DFT results

| Crystal | Symmetry | Theory | Remark | V/N [A^3/atom] | lab value |
|---|---|---|---|---|---|
| Cd2HgZn3Se3Te3 | P31m, trigonal | DFT-PBEsol | - | 28 | - |
| RbLi4La | P6/mmm, hexagonal | DFT-PBEsol | - | 35 | - |
| In2SbAs | P-4m2 | PET-OMat-S (machine-learned potential) | - | 33 | - |
| Mn2AuAl | Pmmm, orthorhombic | DFT-PBEsol | - | 14 | - |
| ZrCo6Si2Ge4 | P-6m2, hexagonal | WC | - | 13 | - |
| Cd5S3Se2 | R3m | DFT-PBE | - | 28 | - |
| IrNiSi2 | Pmn21 | MACE-MPA-0 (machine-learned potential) | - | 13 | - |
| marcasite-type CuSe2 | - | PET-OMat-S (machine-learned potential) | - | 20 | volume 20.40 Å³/atom (diffraction) |
| β-Nb2N | - | optB88-vdW | - | 14 | - |
| ordered Al0.25In0.5Ga0.25As0.25P0.75 | Cm, monoclinic | GFN1-xTB (tight binding) | - | 24 | - |
| Rb2ScInF6 | Fm-3m, cubic | DFT-PBE | - | 20 | - |
| hexagonal close-packed Al | - | DFT-PBE | - | 17 | Al (Fm-3m): volume 16.41 Å³/atom (diffraction) |
| Ca4In4Sb3As | R3m | PET-OMAD-S (machine-learned potential) | - | 29 | - |
| HfTiVN3 | P3m1, trigonal | DFT-PBE | doubtful | 10 | - |
| Ti4TaNb2Al9 | Pmmm | DFT (LDA) | - | 16 | - |
| zircon-type ZrSiO4 | - | rigid-ion Morse (force field) | - | 11 | volume 10.93 Å³/atom (diffraction) |
| ordered Ge0.5Si0.5O2 | I41md, tetragonal | MACE-MPA-0+D3(BJ) (machine-learned potential) | - | 9 | - |
| InGaAl2O6 | Cm | AM05 | - | 10 | - |
| BaAu2O4 | I41/a | MACE-MPA-0 (machine-learned potential) | - | 16 | volume 15.14 Å³/atom (diffraction) |
| MgCu2 | I41/amd, tetragonal | MACE-MPA-0 (machine-learned potential) | - | 15 | MgCu2 (Fd-3m): volume 14.42 Å³/atom (diffraction) |
| K4Se3S3 | P1 | DFT-PBEsol | - | 28 | - |
| TiW2SnS8 | C2/m, monoclinic | GFN1-xTB (tight binding) | - | 19 | - |
| ordered W0.5Mo0.5 | Cmmm, orthorhombic | DFT-PBE | - | 16 | - |
| HfSn3Se8 | P-3m1, trigonal | SevenNet-l3i5+D3(BJ) (machine-learned potential) | - | 26 | - |